Calculated properties

Compound; Symmetry; System; Functional; Remark; Result; experimental value
Mn3S4; Fd-3m; -; PET-OMat-S (machine-learned potential); not the ground state; frequency of the lowest Γ-point optical mode (negative values denote imaginary frequencies) 101.2 cm^-1; -
Cr2Si; P-3m1; -; PET-OMat-S (machine-learned potential); -; compression modulus 150 GPa; -
InGaAl2O6; P-3m1; -; PBE; -; electron band mass 0.29 m_0; -
Ru4IrCu3Al6; Amm2; +0.5% isotropic strain within the (001) plane; r²SCAN; -; "cell length a 3.029 Å; cell parameter along the b axis 4.145 Å; c lattice constant 29.46 Å; ρ 8.521 g/cm3; average nearest-neighbor distance 2.528 Å; minimum distance from Al to its nearest neighbors 2.442 Å"; -
HfTi2VO8; Pmmm; +1.8% shear deformation between [010] and [001]; HSE06; -; net magnetic moment μ 0.08 μB/atom; -
SnGeSi4N8; Pm; +1% isotropic strain within the (001) plane; GFN1-xTB (tight binding); -; volume per atom 12.0 Å3/atom; -
Ga2BP3; Imm2; -1.5% biaxial strain in the (001) plane; PBEsol; -; "maximum distance from Ga to its first-shell neighbors 2.338 Å; strain perpendicular to the (001) plane 1.102 %"; -
rock-salt LaN; Fm-3m; -; PET-OMat-S (machine-learned potential); -; volume per atom 18.7 Å3/atom; volume 18.50 Å³/atom (diffraction)